[PET-OMat-S (machine-learned potential)] Mn2NiCuSb2 in R3m, uniaxial strain ε = -1.6% along [0001]: volume = 18 Å³/atom
[MACE-MPA-0 (machine-learned potential)] Sc2In2BN5 in R3m: volume = 11 Å³/atom
[r2SCAN] Zr2As3NS12 in Pm: volume = 25 Å³/atom
[MACE-MPA-0 (machine-learned potential)] Ti3AlC2 in P63/mmc: volume = 13 Å³/atom
[LDA] K2SeO in P63mc, uniaxial strain ε = +1.6% along [0001]: volume = 23 Å³/atom
[MACE-MPA-0 (machine-learned potential)] ordered Ta0.5Nb0.5C in P-6m2, P-6m2-type order, 33% pairs of dissimilar atoms: volume = 13 Å³/atom
[PBE] PdSb in P63/mmc, started as wurtzite: volume = 25 Å³/atom
[vdW-DF] β-brass (CuZn) in Pm-3m: volume = 14 Å³/atom; vs observed: volume 12.77 Å³/atom (diffraction)
[PBE] HfZrO4 in Pc: volume = 12 Å³/atom
[PBEsol] copper: volume = 11 Å³/atom; vs observed: volume 11.81 Å³/atom (diffraction)
[PBE] LiCu2Zn in P4/mmm: volume = 13 Å³/atom
[LDA] Ti in Fm-3m: volume = 16 Å³/atom; vs observed: Ti (P63/mmc): volume 17.64 Å³/atom (diffraction)
[PBEsol] Sc2O3 in R3m, +0.5% uniaxial strain along [1-100]: volume = 12 Å³/atom; vs observed: unstrained Sc2O3 (Ia-3): volume 11.80 Å³/atom (diffraction)
[PBE] rock-salt TiN in Fm-3m, -3.6% uniaxial strain along [111]: volume = 9 Å³/atom; vs observed: unstrained TiN (Fm-3m): volume 9.51 Å³/atom (diffraction)
[MACE-MPA-0 (machine-learned potential)] dicopper tin trisulfide in Cc, uniaxial strain ε = -0.8% along [010]: volume = 20 Å³/atom; vs observed: unstrained Cu2SnS3 (Cc): volume 20.06 Å³/atom (293 K, diffraction)
[r2SCAN] PbCdSeTe in R3m: volume = 29 Å³/atom
[r2SCAN] TaNbO4 in Cmmm, at 10 GPa: volume = 11 Å³/atom
[PBEsol] YAl3B2N6 in P3m1: volume = 10 Å³/atom
[r2SCAN] TiTaSi2 in Pm, under 7.5 GPa: volume = 14 Å³/atom
[MACE-MPA-0 (machine-learned potential)] TaReB in Fmmm: volume = 12 Å³/atom
[PBE] La2FeTiO6 in P4/mmm: volume = 12 Å³/atom
[PET-OMAD-S (machine-learned potential)] Ta2WMo2C5 in P3m1, (0001) biaxial strain, ε = +2%: volume = 11 Å³/atom
[revPBE] Ca2RuNbO6 in I4/m: volume = 12 Å³/atom
[PBE] PbMgSSe in P4/mmm: volume = 25 Å³/atom